DFT results

When rock-salt RbH [Fm-3m] is calculated with vdW-DF3-opt2, the ΔE_f is -0.25 eV per atom. As measured, it has a formation enthalpy of -54 kJ/mol.

When trigonal Se [P3221] is calculated with revPBE (remark: it relaxed far from the starting structure), the theoretical min. direct gap is 2.02 eV. As measured, it has a smallest direct gap of 1.95 eV (at an unstated temperature).

When L10 PtFe [P4/mmm] is calculated with OFR2, the cell volume per atom is 13.5 Å³ per atom. When it is measured, the volume is 13.70 Å³/atom (diffraction).

When CdTe is calculated with RPBE, the effective isotropic shear modulus μ is 12.8 GPa, the polycrystalline Young's modulus E is 33.7 GPa, the ν_iso is 0.314, the single-crystal elastic constant C11 is 41.1 GPa, the single-crystal elastic constant C12 is 24.9 GPa and the single-crystal elastic constant C13 is 24.9 GPa. Experiment gives it a shear modulus of 14.2 GPa, a Young's modulus of 37 GPa (zincblende), a Poisson's ratio of 0.41 (zincblende), a C11 of 53 GPa (zincblende) and a C12 of 36.5 GPa (cubic, single crystal, 300 K, ultrasonic or resonance frequency).

We ran B3LYP on Mg2EuSb2 [P-3m1] and found that its Eu spin moment is 6.97 Bohr magnetons.

We ran optB88-vdW on MgCaSi [Pnma] and found that its lattice parameter a is 7.434 Å, its cell length b is 4.410 Å and its c lattice constant is 8.271 Å. Measurements on it find a = 7.482, b = 4.432, c = 8.313 Å (on the paper's own axes).

When ScF3 [Pm-3m] is calculated with r2SCAN+D4, the theoretical band-gap energy is 7.01 eV.

We ran r2SCAN+U+rVV10 on FeTe2O5Br [P21/c] and found that its theoretical min. direct gap is 2.14 eV.

We ran MS2 on Cu3Au-type Rh3Hf and found that its lattice parameter a is 3.893 Å. Experimentally, Rh3Hf (Pm-3m) has a = 3.911 Å (Cu3Au type).

When BeTe [F-43m] is calculated with revTPSS, the bulk modulus B_0 is 57 GPa. In experiments on BeTe (F-43m), the bulk modulus is 66.8 GPa (zinc blende (B3), powder, 300 K).

When naquite (FeSi) is calculated with BLYP, the v_L is 7.30 km/s, the shear wave velocity is 4.30 km/s and the Θ_D is 626 K. Measurements on it find a Debye temperature of 690 K (from elastic constants, ultrasonic elastic constants).

We ran an optimally tuned hybrid with spin-orbit coupling on demicheleite-(Cl) (BiSCl) (r2SCAN+rVV10 optimized structure) and found that its theoretical min. direct gap is 2.20 eV. Experimentally, it has a band gap of 1.9 eV (powder).

We ran r2SCAN on hübnerite (WMnO4) and found that its cell volume per atom is 11.4 Å³ per atom. As measured, WMnO4 (P2/c) has a volume of 11.58 Å³/atom (diffraction).

We ran PBE on GaVCo2 [Fm-3m] and found that its Co spin moment is 0.95 Bohr magnetons.

When cubic TiSrO3 is calculated with LDA (remark: the highest of several), the long-wavelength LO phonon frequency ω_LO is 790 cm-1.

When RbCuZrS3 [Cmcm] is calculated with HSE06, the cell volume per atom is 22.9 Å³ per atom.

When ZrTe3O8 [Ia-3] is calculated with r2SCAN0, the lattice parameter a is 11.347 Å. Measurements on it find a = 11.308 Å (293 K, diffraction).

When TiCoSn [F-43m] is calculated with r2SCAN+D4, the lattice parameter a is 5.916 Å. When it is measured, a = 6.009 Å (diffraction).

When cubic EuF2 is calculated with optB88-vdW, the bulk modulus B_0 is 74 GPa. Experimentally, it has a bulk modulus of 64.4 GPa (fluorite, single crystal, 300 K, adiabatic, from single-crystal constants, ultrasonic pulse).

We ran HSE06 on antifluorite Li2Te and found that its theoretical min. direct gap is 4.03 eV.

When B2 TlBr (r2SCAN+rVV10 optimized structure) is calculated with r2SCAN+rVV10 with independent particles and HSE06's gap, at long wavelengths, the refractive index (RI) is 2.40 and the optical birefringence is 0.000. When it is measured, the refractive index is 2.384 (CsCl type, at 650 nm).

When jadarite (LiNaHSiB3O8) is calculated with rVV10, the bulk modulus B_0 is 60 GPa.

We ran RPBE on ceria (CeO2) [Fm-3m] and found that its single-crystal elastic constant C33 is 314 GPa, its single-crystal elastic constant C44 is 40.2 GPa and its single-crystal elastic constant C66 is 40.2 GPa. In experiments on it, the C44 is 60 GPa (Brillouin scattering).

We ran r2SCAN+D3 on PbAg7P3S12 [P21/c] and found that its theoretical min. direct gap is 1.98 eV.

We ran r2SCAN on BaMn2As2 [I4/mmm] and found that its ΔE_f is -0.99 eV per atom.

We ran r2SCAN on CoB [Pnma] and found that its lattice parameter a is 5.122 Å, its cell length b is 3.046 Å and its c lattice constant is 3.887 Å. In experiments on it, a = 5.25, b = 3.042, c = 3.956 Å (powder X-ray diffraction, on the paper's own axes).

We ran B3LYP on C15 Ru2La [Fd-3m] and found that its La spin moment is 0.07 Bohr magnetons and its Ru spin moment is 0.94 Bohr magnetons.

We ran G₀W₀@PBE on chalcopyrite SnCdP2 [I-42d] (r2SCAN+rVV10 optimized structure) and found that its theoretical min. direct gap is 0.93 eV. As measured, it has a band gap of 1.17 eV (chalcopyrite, 298 K, direct).

We ran BEEF-vdW on K2CeP2O8 [I41/amd] and found that its cell volume per atom is 16.7 Å³ per atom. When K2CeP2O8 (I41/amd) is measured, the volume is 15.86 Å³/atom (diffraction).

We ran HSE06, corrected for spin-orbit coupling on skutterudite IrSb3 and found that its ΔE_f is -0.49 eV per atom. When it is measured, the formation enthalpy is -182 kJ/mol (powder, high-temperature direct synthesis calorimetry).

When hexagonal close-packed Os is calculated with RPBE, the effective isotropic shear modulus μ is 255 GPa, the polycrystalline Young's modulus E is 626 GPa, the ν_iso is 0.229, the single-crystal elastic constant C11 is 710 GPa, the single-crystal elastic constant C12 is 213 GPa and the single-crystal elastic constant C13 is 208 GPa. Experiment gives it a shear modulus of 275.2 GPa (single crystal, Hill average of measured single-crystal constants), a Young's modulus of 675.2 GPa (single crystal, Hill average of measured single-crystal constants), a Poisson's ratio of 0.25 (hcp), a C11 of 749.5 GPa (single crystal, 300 K), a C12 of 229.9 GPa (single crystal, 300 K) and a C13 of 217.8 GPa (single crystal, 300 K).

We ran optB88-vdW on AlGdO3 perovskite [Pnma] and found that its Gd spin moment is 6.80 Bohr magnetons. Measurements on AlGdO3 (Pnma) find an ordered moment of 6.1 μB (for Gd, below 0.83 of the Néel temperature, neutron diffraction).